Computed values

Compound & Space group & Theory & Remark & E_f [eV per atom] & lab value \\
\hline
2H-MoTe₂ & P6₃/mmc & r²SCAN & doubtful: it includes the strain energy of another functional's geometry & -0.30 & MoTe2 (P21/m): formation enthalpy -84 kJ/mol (powder, 298.15 K, quoted from O'Hare and Hope) \\
Zn₂HgS₂Se & P3m1 & MACE-MPA-0+D3(BJ) (machine-learned potential) & - & -0.57 & - \\
Pd₂IrPtGe₂Si₂ & Pm & PW91 & - & -0.47 & - \\
Zn₃AlPd₂Pt₂ & Fmm2 & PBEsol & - & -0.68 & - \\
ZnCd₃Te₄ & P4̄3m & PBEsol & - & -0.38 & - \\
3R-MoSSe & R3m & r²SCAN+rVV10 & doubtful: it includes the strain energy of another functional's geometry & -0.89 & - \\
GaLiO₂ & I4₁/amd & LDA & doubtful: it includes the strain energy of another functional's geometry & -2.31 & - \\
Hg₂Cd₂S₃Se & Pmm2 & PBE & doubtful & -0.38 & - \\
Bi₄I₃Br & Cm & r²SCAN+D3(BJ) & - & -0.55 & - \\
L12 AgAu3 & Pm-3m & PET-OMAD-S (machine-learned potential) & - & -0.04 & - \\
Ti₂ZrN₃ & Immm & PBEsol & - & -1.91 & - \\
PdSe2 & Pa-3 & r²SCAN+rVV10 & doubtful: it includes the strain energy of another functional's geometry & -0.30 & - \\
CoCuSi4 & R-3m & MACE-MPA-0 (machine-learned potential) & - & -0.12 & - \\
MoTaAs₂I₂ & Cm & MACE-MPA-0 (machine-learned potential) & doubtful: it includes the strain energy of another functional's geometry & -0.01 & - \\
SnSiO₄ & Pmn2₁ & PBE & - & -1.96 & - \\
InAl₃N₂P₂ & R3m & LDA & - & -0.58 & - \\